ordered Ga0.625Al0.375Se (P3m1), +1% biaxial strain in the (0001) plane / PBE+D3(BJ) / volume: 25 Å³ per atom
silicon dioxide (I4/mmm) / HSE06@PBE / theoretical smallest direct gap: 7.099 eV; vs lab value: SiO2 (P42/mnm): optical gap 8.75 eV (single crystal, 290 K, optical absorption threshold)